Task: estimate the DFT (PBEsol) result for H₂KO₃PTe (Cm, monoclinic).
Answer: static dielectric constant κ 7.3

Q: What does DFT-LDA give for Pb4Nb2O9 (P63/m) (remark: doubtful: it includes the strain energy of another functional's geometry)?
A: The ΔEf is -2.08 eV atom⁻¹.

Q: What does MACE-MPA-0 (machine-learned potential) give for Ir3Si4 (R-3m)?
A: The volume per atom is 15.4 Å³/atom.

Q: What does r2SCAN meta-GGA give for Al₃Cu₁₀Ni (P3m1, trigonal) (at a pressure of 16 GPa)?
A: The unit cell dimension a is 2.544 Å, the lattice constant c is 27.72 Å, the density ρ is 8.287 g cm⁻³, the avg. NN distance rNN is 2.459 Å, the minimum first-shell distance around Cu is 2.427 Å and the largest Cu–ligand distance in the first coordination shell is 2.544 Å.

Task: estimate the HSE06 hybrid DFT result for AsGa₂O₆P (R3m, rhombohedral).
Answer: theoretical bandgap 3.40 eV

Task: estimate the HSEsol result for O₃S (P4̄2₁c, tetragonal) (at a pressure of 2 GPa).
Answer: theoretical bandgap 7.57 eV

Task: estimate the r2SCAN+D3(BJ)+SOC result for C₃NbV₅ (P31m, trigonal).
Answer: N(E) within ~0.2 eV of EF 0.417 states/eV per atom

Experiment gives unstrained VPd3 (I4/mmm) a volume of 14.34 Å³/atom (diffraction).
Q: What does DFT (PBEsol) give for VPd3 (P63/mmc) (+1.5% biaxial strain in the (0001) plane)?
A: The volume per atom is 14.3 Å³/atom.

Task: estimate the DFT (PBEsol) result for BiNaO₆Ti₂ (P4mm, tetragonal).
Answer: ΔEf -2.47 eV atom⁻¹

Q: What does PET-MAD-S 1.6 (machine-learned potential) give for Ta3VC4 (Pm-3m)?
A: The ΔEf is -0.68 eV atom⁻¹.

Task: estimate the PBEsol+D3(BJ)-ATM result for K₄O₅W (I4, tetragonal) (+1% (110) biaxial strain).
Answer: volume per atom 16.8 Å³/atom

Task: estimate the r2SCANh result for Ba2MgUO6 (Fm-3m).
Answer: theoretical minimum direct band gap 3.333 eV

Q: What does DFT (PBEsol) give for Ba₂MnO₂SSeZn (P3m1, trigonal) (ferromagnetic (0001) sheets with alternating magnetization)?
A: The theoretical minimum direct band gap is 0.322 eV.

Task: estimate the r2SCAN meta-GGA result for CoGeTi (P6̄2m, hexagonal) (remark: doubtful: it relaxed to a cell whose proportions differ from the given one's by over 8%).
Answer: incompressibility 164 GPa

Q: What does PET-OMAD-S (machine-learned potential) give for S₂SnSr (R3̄m, rhombohedral)?
A: The incompressibility is 55 GPa.

Q: What does N12 give for pyrite-type N₂Pt (-0.5% (111) biaxial strain)?
A: The reciprocal of the direction-averaged inverse hole effective mass is 0.269 m_e, the strain-induced change in total energy is 0.886 meV per atom and the average of the two in-plane principal stresses (tension taken as positive) is -2.719 GPa.

Q: What does DFT-LDA give for CGe₆Si (P3m1, trigonal)?
A: The N(E) within ~0.2 eV of EF is 0.063 states/eV per atom.

Q: What does r2SCAN meta-GGA give for Sc4AuAg2Cd (R-3m)?
A: The incompressibility is 90 GPa.

Q: What does mBEEF give for AlAu₇ (Fm3̄m, cubic)?
A: The volume per atom is 16.6 Å³/atom.

Task: estimate the PET-OMat-S (machine-learned potential) result for CoF₆Sc (R3̄, rhombohedral).
Answer: incompressibility 25 GPa

Q: What does DFT (PBEsol) give for Cu₂O₆ScTa (R3, rhombohedral) (remark: doubtful)?
A: The density ρ is 6.897 g cm⁻³, the avg. NN distance rNN is 1.985 Å, the unit cell dimension a is 5.137 Å, the lattice constant c is 14.19 Å and the Cu-site bond length averaged over the 6 nearest neighbours is 2.091 Å.

Q: What does DFT (PBEsol) give for CeInZn (P6₃/mmc, hexagonal) (+2.25% (112̄0) biaxial strain)?
A: The theoretical bandgap is 0.00 eV.

Q: What does PET-OMAD-S (machine-learned potential) give for AsIn₆N₄P (P3m1, trigonal)?
A: The incompressibility is 92 GPa.

Task: estimate the r2SCAN meta-GGA result for CrF₆Sb (R3̄, rhombohedral) (constrained to the MoSbF₆ lattice).
Answer: maximum atom-resolved spin moment 2.872 μB